DFT results

PtTe (space group R-3m), Re substituting for Pt, 1 in 14
functional: r2SCAN+rVV10
average DOS within approximately ±0.4 eV of the Fermi level: 0.453 states/eV per atom

monoclinic Sc2AlSi2 (scandium aluminum silicide) (space group C2/m, #12), Sb_Si, substitution level 1/12
functional: PET-MAD-S 1.6 (machine-learned potential)
substitutional energy: 0.81 eV

orthorhombic ordered Rb0.6Li0.4I (space group Immm, #71), Se_I (4-fold site), substitution level 1/25
functional: HLE16
net spin magnetization integrated over the cell: 1.042 Bohr magnetons
largest on-site spin moment: 0.503 Bohr magnetons

hexagonal ZrCuGa intermetallic (space group P-6m2, #187), (11-20) facet, 6.2 Å slab
functional: DFT (PBEsol)
average DOS within approximately ±0.2 eV of the Fermi level: 0.823 states/eV per atom

tetragonal Ti3VRh4 intermetallic (space group I4/mmm, #139)
functional: DFT (PBEsol)
average DOS within approximately ±0.4 eV of the Fermi level: 1.135 states/eV per atom
spin polarisation near the Fermi level: 10.14 %
largest on-site spin moment: 1.055 Bohr magnetons

orthorhombic ordered WSi0.5Ge1.5 (space group Amm2, #38)
functional: PET-OMAD-S (machine-learned potential)
formation energy from the elements: 0.09 eV/atom

rhombohedral Ti2InS (titanium indium sulfide) (space group R-3m, #166), Zr_Ti, substitution level 1/14
functional: PET-OMat-S (machine-learned potential)
substitutional energy: -0.18 eV

rhombohedral MnPdS2 (manganese palladium sulfide) (space group R-3m, #166), (10-10) facet, 3.6 Å slab
functional: hybrid DFT (HSE06)
remark: doubtful
WF: 5.11 eV

triclinic Sc2Hf3Co2 intermetallic (space group P-1, #2)
functional: hybrid DFT (HSE06)
average DOS within approximately ±0.4 eV of the Fermi level: 0.800 states/eV per atom

rhodium monoarsenide, (100) film, thickness ≈ 11 Å, Sb substituted for the outermost As
functional: DFT (PBEsol)
WF: 4.54 eV

monoclinic Bi4TeSe3S2 (space group Cm, #8)
functional: r2SCAN+D3(BJ)
formation energy from the elements: -0.43 eV/atom

Co2Pd2Ni5 (space group C2/m), (100) surface, 15.4 Å film
functional: DFT (PBEsol)
average DOS within approximately ±0.2 eV of the Fermi level: 1.335 states/eV per atom
spin polarisation near the Fermi level: -76.59 %
largest on-site spin moment: 2.102 Bohr magnetons

SeO3 (space group R-3c)
functional: DFT (r2SCAN)
average volume per atom: 9.5 Å³ per atom
experimental value: SeO3 (P-421c): volume 15.32 Å³/atom (diffraction)

monoclinic La4BiAs2Te (space group P2/m, #10), Bi_Te[0], 32 atoms per supercell, pure elements as reference
functional: DFT (r2SCAN)
ΔEf: 1.40 eV

W3Mo (space group Fm-3m), Ta substituting for W (next to 8 W), 1 in 24
functional: SevenNet-0 (machine-learned potential)
substitutional energy: -0.56 eV

tetragonal TiNb2Ru3 intermetallic (space group P4/mmm, #123), Zr_Ti, substitution level 1/4
functional: DFT (r2SCAN)
average DOS within approximately ±0.4 eV of the Fermi level: 0.910 states/eV per atom

orthorhombic Zr2Sn intermetallic (space group Pnma, #62), Zr_i[0], Zr-rich case, periodic cell with 24 atoms
functional: WC
remark: doubtful: it includes the strain energy of another functional's geometry
ΔEf: 3.90 eV

tetragonal V3Au2 intermetallic (space group I4/mmm, #139), (110) facet, 4.3 Å slab
functional: HISS
remark: doubtful: it includes the strain energy of another functional's geometry
surface energy: 1.65 J/m^2

orthorhombic Zn3S2Te (space group Imm2, #44), Va_Te[0], 30 atoms per supercell, pure elements as reference
functional: hybrid DFT (HSE06)
remark: doubtful: it includes the strain energy of another functional's geometry
ΔEf: 2.62 eV

monoclinic Cu4GaTe5 (copper gallium telluride) (space group Cm, #8)
functional: DFT (r2SCAN)
average DOS within approximately ±0.4 eV of the Fermi level: 0.517 states/eV per atom

orthorhombic KPdH (potassium palladium hydride) (space group Cmcm, #63), (100) facet, 10.9 Å slab
functional: hybrid DFT (HSE06)
IP: 3.74 eV

tetragonal Na4NpO5 (sodium neptunium oxide) (space group I4/m, #87), Cl_O (6-fold site), substitution level 1/20
functional: hybrid DFT (HSE06)
calculated E_gap (HOMO-LUMO): 0.145 eV
net spin magnetization integrated over the cell: 5 Bohr magnetons
largest on-site spin moment: 1.771 Bohr magnetons

trigonal Co5Pd intermetallic (space group P-3m1, #164), (10-10) facet, 13.1 Å slab
functional: DFT (r2SCAN)
magnetic moment: 1.61 Bohr magnetons per atom

rhombohedral ordered In0.25Ga0.75S (space group R3m, #160), Va_In[0], 32-atom supercell
functional: DFT (LDA)
remark: doubtful: the moment doesn't fit the electron count, so bands are partly filled on this k-mesh
net spin magnetization integrated over the cell: 0.778 Bohr magnetons
largest on-site spin moment: 0.160 Bohr magnetons